Calculated properties

Compound, Space group, Case, experimental value, Method, V/N [A^3/atom]
Mn4Si3S, R3, -, -, GGA-PBE, 11.5
Co2MnB3, No. 63, -, -, r²SCAN, 7.9
wolframite-type magnesium tungstate, No. 13, -, volume = 10.98 Å³/atom (diffraction), HSE06, 10.9
AlNaSiS4, No. 82, -, -, GGA-PBE, 23.4
GaScN2, No. 156, -, -, GGA-PBE, 13.2
WUO6, No. 148, -, -, r²SCAN, 14.8
SnMgTh, No. 139, -, -, r²SCAN, 27.2
MgSiF6, P21/c, -, -, r²SCAN, 11.4
SnZnNa2O4, No. 7, -, -, GGA-PBE, 15.2
L12 Co3Ta, No. 221, spin polarisation off, Co3Ta (Pm-3m): volume = 12.36 Å³/atom (diffraction), r²SCAN, 11.7
Ba2TlO3F, No. 129, -, -, r²SCAN, 18.4
Cu2Mg2Se2S, P3m1, -, -, HSEsol, 17.6
PtNiTa, No. 107, -, -, r²SCAN, 14.6
Zr5C4O, No. 12, -, -, r²SCAN, 12.9
Pb2Ag5O6, No. 5, -, Pb2Ag5O6 (P-31m): volume = 15.13 Å³/atom (diffraction), r²SCAN, 16.0
NaNbO3, R3c, -, "volume = 11.93 Å³/atom (84 K, diffraction)", HSE06, 11.9
InAg2Li4, No. 12, -, -, r2SCAN+rVV10, 16.4
NaNiO3, P2/m, -, -, r2SCAN+U, 12.7
Zr2PTe2, No. 166, -, -, GGA-PBE, 26.1
Pd4ZrLi3, No. 229, -, -, r²SCAN, 14.8
TlAuS2, Pmmm, -, -, r²SCAN, 25.7
BiAsTeSe2, No. 14, -, -, r2SCAN+D4, 29.5
ScAgP2S6, No. 163, -, volume = 21.28 Å³/atom (diffraction), GGA-PBE, 25.3
Ca3Al, Fm-3m, -, -, r²SCAN, 31.2